* monoclinic Au-Cu-Pb-Sn compound AuCuPb4Sn4 in C2, +2% biaxial strain in the (001) plane: PBE V/N 28.0 Å^3/atom
* monoclinic ordered In0.5Ga0.5AlO3 in Cm: PBEsol V/N 10.8 Å^3/atom
* hexagonal Mg-Au compound Mg3Au in P63/mmc, -0.8% biaxial strain in the (0001) plane: PBEsol V/N 19.6 Å^3/atom; vs experiment: unstrained Mg3Au (P63/mmc): volume 19.72 Å³/atom (diffraction)
* tetragonal ordered Ca0.5Sr0.5TiO3 in P4/mmm: MACE-MPA-0+D3(BJ) (machine-learned potential) V/N 11.8 Å^3/atom
* orthorhombic TiHf2Si6 (titanium hafnium silicide) in C222: LDA (remark: without LO-TO splitting) highest optical phonon frequency at Γ 383 1/cm
* trigonal WMo2ReS8 (tungsten molybdenum rhenium sulfide) in P3m1, +2% biaxial strain in the (0001) plane, other dimensions held: optB88-vdW max. atomic spin moment ms 0.410 μB
* Chevrel-phase Mo6InSe8 in R-3: PBEsol DOS near EF (about ±0.4 eV) 0.544 states/eV per atom
* orthorhombic ordered W0.25Mo0.75Te2 in Imm2, -1.5% biaxial strain in the (010) plane, other dimensions held: LDA (remark: doubtful) CBM effective mass 0.43 m_0
* beta-brass (CuZn) in Pm-3m: r²SCAN V/N 12.4 Å^3/atom; vs experiment: volume 12.77 Å³/atom (diffraction)
* trigonal ordered PtS0.25SeTe0.75 in P3m1, +0.75% biaxial strain in the (0001) plane: PBE+D3(BJ) strain energy 1.315 meV per atom, mean in-plane stress σ∥ (positive = tensile) 1.334 GPa
* trigonal ordered W0.5Mo0.5N in P3m1, -3% biaxial strain in the (0001) plane: r²SCAN DOS near EF (about ±0.2 eV) 0.611 states/eV per atom
* B1 LiCl: PET-MAD-S 1.6 (machine-learned potential) V/N 16.8 Å^3/atom; vs experiment: volume 17.00 Å³/atom (diffraction)
* trigonal SiC in P3m1, -1.5% biaxial strain in the (0001) plane: TASK theoretical band gap 2.34 eV; vs experiment: unstrained SiC (4H, P63mc): band gap 3.26 eV (300 K)
* monoclinic RuPt2Te6 (ruthenium platinum telluride) in C2/m: PBE DOS near EF (about ±0.2 eV) 0.453 states/eV per atom
* D022-ordered CrNi3: revPBE (remark: not the ground state) DOS near EF (about ±0.2 eV) 0.948 states/eV per atom, average band velocity magnitude at EF 2.494 10⁵ m/s, spin polarisation in the vicinity of the Fermi level 43.38 %, max. atomic spin moment ms 1.443 μB
* Hg6PAs in P-6m2, at 1 GPa: PBE+D3(BJ) cell length a 5.968 Å, unit cell dimension c 5.661 Å, ρ 12.45 g/cm3, mean nearest-neighbor separation 2.964 Å, distance from arsenic to the closest atom in its first coordination shell 2.984 Å, maximum first-shell As–neighbour separation r_max 3.308 Å
* rhombohedral ordered LiTa0.5Nb0.5O3 in R3: PET-OMat-S (machine-learned potential) V/N 10.9 Å^3/atom
* rock salt LiF: SevenNet-0 (machine-learned potential) formation energy per atom -2.91 eV atom⁻¹; vs experiment: formation enthalpy -147.45 kcal/mol, or -3.197 eV/atom (single crystal, 298.15 K)
* rhombohedral GaScO3 (gallium scandium oxide) in R-3c: r²SCAN B0 160 GPa
* orthorhombic BeCd3S2Se2 in Cmm2: r²SCAN formation energy per atom -0.82 eV atom⁻¹
* hexagonal SrKCO3F in P-6m2: PBE+D3(BJ)-ATM theoretical band gap 4.18 eV; vs experiment: optical gap 6.36 eV (single crystal, UV transmission cut-off wavelength)
* ordered GeS0.5Se0.5, 2D sheet, +1% uniaxial strain along a shortest lattice vector: HSE06 VBM depth below vacuum 4.62 eV
* orthorhombic Na2ZnBr4 (sodium zinc bromide) in Pnma, -1.5% biaxial strain in the (001) plane: PBEsol V/N 28.9 Å^3/atom; vs experiment: unstrained Na2ZnBr4 (Pnma): volume 29.81 Å³/atom (diffraction)
* tetragonal OsK2F5Br in I4mm: PBE DOS near EF (about ±0.2 eV) 0.590 states/eV per atom, spin polarisation in the vicinity of the Fermi level -100 %, max. atomic spin moment ms 1.472 μB